Calculated properties

PBEsol gives ZrTaTi$_{2}$Si$_{4}$ [Pmm2, No. 25] (12 GPa) a density of states within about 0.2 eV of the Fermi level of 0.499 states/eV per atom.
Experiment gives AlGa3N4 (alloy, P63mc) a band gap of 3.95 eV (film, 106 nm, 300 K, spectroscopic ellipsometry). HSE06@PBE predicts that AlGa3N4 [Pmm2] has a calculated smallest direct gap of 2.931 eV.